Simulation summary

Q: What does vdW-DF3-opt2 give for HfTa2 (P6/mmm)?
A: The softest optical mode frequency at q = 0 (negative if unstable) is -79.53 cm-1.

Task: estimate the HSE06+BSE result for TeO2 (Fdd2).
Answer: EB of the lowest-lying direct exciton 0.602 eV, lowest optically allowed excitonic transition energy 4.586 eV and index of refraction n at a wavelength of 589 nm accounting for electron-hole attraction 2.275
When TeO2 (P41212) is measured, the refractive index is 2.35.

Task: estimate the r²SCAN result for NiAs-type AlAs (P6_3/mmc) (biaxially strained by +1.2% in the (0001) plane).
Answer: mean atomic volume 18 Å³/atom
When unstrained AlAs (F-43m) is measured, the volume is 22.67 Å³/atom (diffraction).

Task: estimate the r²SCAN result for Cr2Ni (Fmmm) (at the lattice parameters of Nb2Ni).
Answer: mean nearest-neighbour (NN) spacing 2.715 Å and ⟨d⟩ from the Cr site to its 12 NNs 2.808 Å

Q: What does SevenNet-l3i5 (machine-learned potential) give for AgAcPb2Se4 (I4/mmm)?
A: The K0 is 42 GPa.

Task: estimate the PBEsol+SOC result for Rh3Co2 (I4/mmm).
Answer: magnetization M 0.7 μ_B/atom

Q: What does mBEEF give for Cs4AuI2Cl (P2/m) (remark: doubtful)?
A: The hole eff. mass (directional harmonic avg.) is 2.267 m0.

Q: What does HSE06 give for Na2CrOCl5 (Cm)?
A: The softest optical mode frequency at q = 0 (negative if unstable) is 17.36 cm-1.

Task: estimate the r²SCAN result for MgCdZn2Te4 (I-42m).
Answer: formation enthalpy -0.7 eV atom⁻¹

Q: What does r²SCAN give for WTi5 (C2/m)?
A: The softest optical mode frequency at q = 0 (negative if unstable) is 57.41 cm-1.

Task: estimate the LDA result for zinc-blende ZnS (F-43m) (+1.5% shear strain between [110] and [001]).
Answer: strain-induced change in total energy 0.617 meV atom⁻¹ and τ 0.715 GPa

Task: estimate the r²SCAN result for InZrAg (P63/mmc).
Answer: mean atomic volume 20 Å³/atom

Task: estimate the PET-OMAD-S (machine-learned potential) result for Sr2PdAgN (P4/mmm).
Answer: K0 63 GPa

Task: estimate the vdW-DF-cx result for BeMg3S2Se2 (R3m).
Answer: calculated Eg 2.7 eV

Task: estimate the PBEsol result for InGa3Al2Sb6 (P3m1).
Answer: K0 50 GPa

Q: What does r²SCAN give for CuHg2AlTe4 (Cm)?
A: The ⟨d⟩ from the Al site to its 4 NNs is 2.692 Å.

Task: estimate the rVV10 result for Hf2PtTe6 (P-3m1).
Answer: mean atomic volume 30 Å³/atom

Q: What does PBEsol+DMFT give for ZrNbB4 (Immm)?
A: The largest screened d-shell local moment in the paramagnetic phase is 0.059 Bohr magnetons, the largest equal-time local magnetic moment of any d shell is 1.679 Bohr magnetons and the quasiparticle mass enhancement 1/Z is 1.050.

Q: What does MACE-MPA-0 (machine-learned potential) give for LuAlNb2O8 (Cm) (remark: without LO-TO splitting)?
A: The maximum zone-center phonon frequency (no LO-TO splitting) is 871 cm-1.

Task: estimate the PBEsol result for Ruddlesden–Popper Sr3Ti2O7 (biaxially strained by +1.6% in the (001) plane) (remark: without LO-TO splitting).
Answer: maximum zone-center phonon frequency (no LO-TO splitting) 698 cm-1

Task: estimate the PBEsol result for ZrNbWPd (Immm).
Answer: mean atomic volume 17 Å³/atom

Task: estimate the LDA result for B3P2Sb (Imm2) (+3.6% uniaxial strain along [100]).
Answer: calculated lowest direct bandgap 0.822 eV

Task: estimate the MS-PBEl result for CaOsO4 (I4_1/a).
Answer: magnetization M 0.0 μ_B/atom

Task: estimate the SevenNet-l3i5 (machine-learned potential) result for KIrSe2 (R3m) (remark: without LO-TO splitting).
Answer: maximum zone-center phonon frequency (no LO-TO splitting) 201 cm-1

Q: What does MACE-MPA-0 (machine-learned potential) give for Mg3HgS4 (P-43m)?
A: The Voigt–Reuss–Hill shear modulus is 18.16 GPa, the polycrystalline Young's modulus (Hill) is 49.00 GPa, the c11 is 66.88 GPa, the c12 is 47.94 GPa, the c44 is 28.02 GPa and the isotropic Poisson ratio (VRH) is 0.349.

Task: estimate the r²SCAN result for NaLiH4O2BrI (Pm).
Answer: average electron effective mass 0.37 m0

Q: What does HSE12 give for NaAlSiSe4 (I-4)?
A: The average electron effective mass is 0.76 m0.

Task: estimate the r²SCAN result for Sr4O2SBr2 (C2/m).
Answer: static k value 11

Q: What does r²SCAN give for Ga6PAs5 (P-4m2) (remark: doubtful)?
A: The κL along the c axis at 300 K is 24.96 W/(m·K).

Task: estimate the r²SCAN result for In7N2P4As (R3m) (-1.5% uniaxial strain along [11-20]).
Answer: calculated Eg 0.0 eV

Task: estimate the r²SCAN result for AuCuAsO4 (I-4) (remark: doubtful: a missing or small moment may come from starting with too little spin, or none).
Answer: calculated Eg 0.0 eV

Task: estimate the PBEsol result for NbZrTa2Si2 (I4mm).
Answer: calculated Eg 0.0 eV